At the r2SCAN meta-GGA level, ScAu (space group Pm-3m, cubic) shows an energy of formation of -0.85 eV per atom. Experimentally, it has a formation enthalpy of -152 kJ/mol.
At the r2SCAN meta-GGA level, the (221) surface of ZrCuGa2 (space group P4/mmm) shows a surface energy of 1.68 J/m².
According to r2SCAN (on a learned potential's structures, which DFT didn't relax again where its forces were small, with any size correction from that potential's own relaxations), SrGeTeO6 (space group P312, trigonal) has a migration barrier for interstitial Cu along the easiest path of 0.582 eV.
At the r2SCAN+U+rVV10 level, the (001) surface of CoMn2O4 (space group I41/amd) shows a surface energy of 1.21 J/m².